First-principles data

FePt5Zn4 (P4/mmm)
functional: r2SCAN+rVV10
N(E) within ~0.2 eV of EF: 0.324 states/eV per atom
electron spin polarization in an energy window around EF: -33.80 %
maximum site-projected spin moment: 3.365 Bohr magnetons

Pd5O8 (F-43m)
functional: WC
remark: doubtful: it includes the strain energy of another functional's geometry
formation enthalpy: -0.30 eV per atom

Zr3AlC (Cmcm)
functional: PET-OMat-S (machine-learned potential)
Voigt–Reuss–Hill shear modulus: 73.86 GPa
aggregate Young's modulus Y (VRH): 184.2 GPa
ν (Hill average): 0.247
polycrystalline longitudinal sound velocity: 6.195 km/s
speed of sound (shear waves, polycrystal): 3.590 km/s
θD from the mean sound velocity: 451.6 K

Ba2F5 (Ibam)
functional: r²SCAN
N(E) within ~0.4 eV of EF: 0.989 states/eV per atom

Sr2PtZn7 (P-4m2), neutral Xe interstitial, 30-atom cell
functional: optB88-vdW
N(E) within ~0.4 eV of EF: 0.452 states/eV per atom

rhodium tribromide (C2/m)
functional: HSE06+D3
calculated bandgap: 2.62 eV

Ti2MoAu (Fm-3m), (110) surface, 8.9 Å film
functional: HSE
work function: 4.58 eV

InAl3As3Sb (P3m1), (11-20) facet, 6.2 Å film
functional: GAM
electron affinity (EA): 4.13 eV

CuBS2 (I-42d), Sn substituting for B, 1 in 8
functional: r²SCAN
calculated maximum gap around the Fermi energy: 0.808 eV
calculated HOMO-LUMO gap: 0.000 eV
experimental value: CuBS2 (I-42d): optical gap 3.61 eV (at an unstated temperature, by diffuse reflectance, on a powder)

PtZn3 (Pmmn), gold dopant on a platinum site (AuPt), 1 in 8
functional: r2SCAN+rVV10
substitutional energy: 1.01 eV

Rb2Cd2OSe2 (C2/m), (010) facet, 8.5 Å film
functional: r²SCAN
surface energy: 0.46 J m-2

FrZnI3 (Cmc21), (110) facet, 14.5 Å film
functional: GGA-PBEsol
surface energy: 0.08 J m-2